Calculated properties

CoV2S2Se2 (Cm), +1% (001) biaxial strain, out-of-plane dimension fixed
functional: LDA
density of states N(E) averaged over approximately E_F ± 0.2 eV: 0.695 states/eV per atom
strain energy E_s: 2.620 meV per atom
average in-plane stress (tensile positive): 2.897 GPa

Ba2TiSnO6 (P4/mmm)
functional: HSE06
calculated E_gap: 4.09 eV

CeO (Fm-3m), under biaxial strain of -1% in the (111) plane
functional: PBEsol
average band velocity magnitude at E_F: 1.972 10⁵ m/s
strain energy E_s: 2.588 meV per atom
average in-plane stress (tensile positive): -2.476 GPa

PbBiFeTiO6 (Imm2)
functional: PBEsol
calculated E_gap: 0.51 eV

PbSiGe2 (R3m), uniaxial strain ε = -3% along [1-100]
functional: PBEsol
avg. transverse strain ε_T: 0.846 %

wurtzite Si0.5Ge0.5 (P6_3mc)
functional: PET-OMat-S (machine-learned potential)
relative energy vs. the P21 polymorph: 15.49 meV per atom

Li2HfO3 (C2/m), under biaxial strain of +2% in the (001) plane
functional: LDA
strain energy E_s: 8.304 meV per atom
average in-plane stress (tensile positive): 6.712 GPa

rock-salt LiCl (Fm-3m), +4.5% biaxial strain in the (110) plane
functional: r2SCAN
remark: doubtful
orientationally averaged effective hole mass (harmonic average): 1.171 m_0

Mo6C5 (C2/m)
functional: PBEsol
a: 5.305 Å
length of lattice vector b: 9.221 Å
c lattice constant: 5.270 Å
mass density: 8.694 g cm⁻³
mean NN distance: 2.071 Å
conventional unit cell angle β: 109.6 degrees

Ta5MoN6 (P-6m2)
functional: r2SCAN
a: 2.936 Å
c lattice constant: 17.22 Å
mass density: 14.01 g cm⁻³
mean NN distance: 2.218 Å
shortest Mo–X distance (X in the first shell): 2.204 Å
first-shell Mo bond distance (max.): 2.204 Å

Mo3AlC2 (P63/mmc), -2.4% biaxial strain in the (0001) plane
functional: AM05
density of states N(E) averaged over approximately E_F ± 0.4 eV: 0.773 states/eV per atom

Rb5Cl4I (P4/mmm)
functional: r2SCAN
electron effective mass: 0.44 m_0

ScGaAl2O6 (R3)
functional: MACE-MPA-0 (machine-learned potential)
Hill shear modulus: 102.2 GPa
Young's modulus (Voigt–Reuss–Hill average): 260.6 GPa
elastic stiffness c11: 377.8 GPa
elastic stiffness c12: 160.9 GPa
elastic stiffness c13: 102.7 GPa
elastic stiffness c33: 285.7 GPa

ordered Ta0.75Nb0.25Si (Pmmm)
functional: LDA
remark: doubtful: it includes the strain energy of another functional's geometry
E_f: -0.10 eV atom⁻¹

In2CO3 (P6_3/mcm)
functional: PBEsol
E_f: -1.01 eV atom⁻¹

cubic InAs (F-43m)
functional: PBEsol
mean atomic volume: 28.3 Å^3/atom
expt.: volume = 27.79 Å³/atom (diffraction)

CsSbF6 (R-3)
functional: r2SCAN
mean atomic volume: 18.4 Å^3/atom
expt.: volume = 18.62 Å³/atom (diffraction)

InScO3 (P6_3/mmc), under biaxial strain of -0.5% in the (0001) plane
functional: MACE-MPA-0 (machine-learned potential)
strain energy E_s: 0.652 meV per atom
average in-plane stress (tensile positive): -1.601 GPa

BeS2 (Cccm), under biaxial strain of +1.5% in the (001) plane
functional: PBEsol
remark: without LO-TO splitting
highest Γ-point phonon frequency: 746 cm^-1

Cu6Ir3Pt (P-6m2), under biaxial strain of +2.4% in the (0001) plane
functional: PW91
density of states N(E) averaged over approximately E_F ± 0.2 eV: 0.991 states/eV per atom

ordered MgS0.5Se0.5 (P3m1)
functional: HSE06@PBE
calculated minimum vertical band gap: 3.677 eV

ZrAg5Sn2 (Pmm2), +2% (100) biaxial strain, out-of-plane dimension fixed
functional: r2SCAN
density of states N(E) averaged over approximately E_F ± 0.2 eV: 0.423 states/eV per atom
strain energy E_s: 8.957 meV per atom
average in-plane stress (tensile positive): 3.509 GPa

hexagonal PtSn, uniaxial strain ε = +2% along [1-100]
functional: MACE-MPA-0 (machine-learned potential)
strain energy E_s: 1.961 meV per atom
uniaxial stress (+ tensile, − compressive): 1.510 GPa

Lu2O3 (P-3m1)
functional: GW (G₀W₀@PBE)
remark: doubtful: differences from other cells or methods may come from unequal k-meshes, smearings or other settings
calculated minimum vertical band gap: 4.243 eV
expt.: Lu2O3 (cubic, Ia-3): band gap = 5.8 eV